Computed values

Ba2NiCuAs2 (P-6m2), on the lattice of Ba2NiAuAs2 / optB86b-vdW / magnetic moment 0.0 μ_B/atom
monoclinic Mg2Sn2Se3Te (Cm), same cell size and shape as Mg2Pb2Se3Te / GGA-PBEsol / softest optical mode frequency at q = 0 (negative if unstable) 47.65 cm^-1
rhombohedral cadmium monoxide (R3m) / r2SCAN meta-GGA / cell volume per atom 17 Å3/atom [measured: CdO (Fm-3m): volume 12.94 Å³/atom (diffraction)]
trigonal HgGaBr (P3m1) / r2SCAN+rVV10 / C44 12.64 GPa / Poisson's ratio (Voigt–Reuss–Hill average) 0.350 / speed of sound (longitudinal, polycrystalline) 2.081 km/s / transverse wave speed cT in a polycrystalline solid 0.999 km/s / Debye characteristic temperature from elastic data 109.4 K
trigonal NbMoSeTe3 (P3m1) / vdW-DF-C09 (remark: doubtful: a missing or small moment may come from starting with too little spin, or none) / maximum local spin moment 0.000 μB
In2SnI4 (C2/m) / HSE06 hybrid DFT / theoretical bandgap energy 2.1 eV
triclinic BeAl2Te3Se (P1), uniaxially strained by +3% along [100], zero transverse strain / GGA-PBEsol / total (electronic + ionic) dielectric constant 10
Lu2In2Se5S (Cm) / optB88-vdW / CBM effective mass 0.13 mₑ